formula & space group & case & functional & calculated VBM–CBM gap [eV] & measured \\
\hline
Zr$_{6}$CuGa & Pm$\bar{3}$ & - & hybrid DFT (HSE06) & 0.00 & - \\
PbCd$_{3}$Zn$_{2}$Se$_{6}$ & Cm & - & GW (G0W0@r2SCAN) & 2.23 & - \\
Y$_{5}$Ag & P4/mmm & - & hybrid DFT (HSE06) & 0.00 & - \\
KLaTi2O6 & Imm2 & - & PBEsol+U & 2.47 & - \\
WC-type MoP & - & +2.4% shear strain between [11-20] and [0001] & WC & 0.00 & unstrained MoP (P-6m2): band gap 0 eV (a metal, no gap) \\
Mg$_{2}$Pb$_{3}$ & R$\bar{3}$m & - & HISS & 0.00 & - \\
SnPtS4 & Imma & - & r2SCAN0 & 2.48 & - \\
BeTe & F-43m & +1.5% shear strain between [110] and [001] & hybrid DFT (HSE06) & 2.60 & unstrained BeTe (zinc blende, F-43m): band gap 2.8 eV (300 K, indirect, optical reflection) \\
Y$_{2}$NiIn & P4/mmm & - & HISS & 0.00 & - \\
CsNa2RhCl6 & R-3 & at 4 GPa & LMBJ & 3.12 & - \\
L12 Pt$_{3}$Pd & - & - & hybrid DFT (HSE06) & 0.00 & - \\
RbKPdBr$_{4}$ & Pmmm & - & hybrid DFT (HSE06) & 2.73 & - \\